Calculated properties

EAM (force field) predicts that MoTi (C2/m, no. 12) has an average volume per atom of 16.5 A^3/atom.
GFN1-xTB (tight binding) predicts that TiRu3O8 (P2/m) (-3% biaxial strain in the (001) plane) has an average volume per atom of 9.9 A^3/atom.
rev-vdW-DF2 predicts that CaSnZnO3 (P4mm) (at 2 GPa) has an average volume per atom of 14.8 A^3/atom.
rev-vdW-DF2 gives MoWTe4 (P-6m2, no. 187) an average volume per atom of 25.7 A^3/atom.
LDA gives Zn3MgO4 (P3m1, no. 156) an average volume per atom of 11.5 A^3/atom.
PBE predicts that spinel ZnIn2O4 (Fd-3m) has an average volume per atom of 13.3 A^3/atom.
r²SCAN gives Cu2Co (Fm-3m, no. 225) an average volume per atom of 14.1 A^3/atom.
In the lab, ZnCu (Pm-3m) shows a volume of 12.77 Å³/atom (diffraction). r²SCAN gives beta′-ZnCu an average volume per atom of 12.5 A^3/atom.
As measured, Fe3Pt (Pm-3m) has a volume of 14.49 Å³/atom (diffraction). LDA gives L12-ordered Fe3Pt an average volume per atom of 11.9 A^3/atom.
SevenNet-0 (machine-learned potential) predicts that SnMg4SiO8 (C2/m, no. 12) has an average volume per atom of 11.0 A^3/atom.
PBEsol predicts that Zr4O7S (Pmm2) has an average volume per atom of 13.1 A^3/atom.
PBEsol predicts that Ge5Sn (P3m1) has an average volume per atom of 24.8 A^3/atom.
Experiment gives SnTe (Fm-3m) a volume of 31.11 Å³/atom (diffraction). PBE predicts that rock-salt SnTe has an average volume per atom of 33.5 A^3/atom.
Measurements on unstrained ReO3 (Pm-3m) find a volume of 13.02 Å³/atom (diffraction). PET-OMat-S (machine-learned potential) predicts that cubic ReO3 (Pm-3m, no. 221) (+1.5% biaxial strain in the (110) plane) has an average volume per atom of 13.9 A^3/atom.
r²SCAN gives Al3GaSb4 (Pmm2, no. 25) an average volume per atom of 28.2 A^3/atom.
PBE gives SiGe3 (P-6m2) an average volume per atom of 23.0 A^3/atom.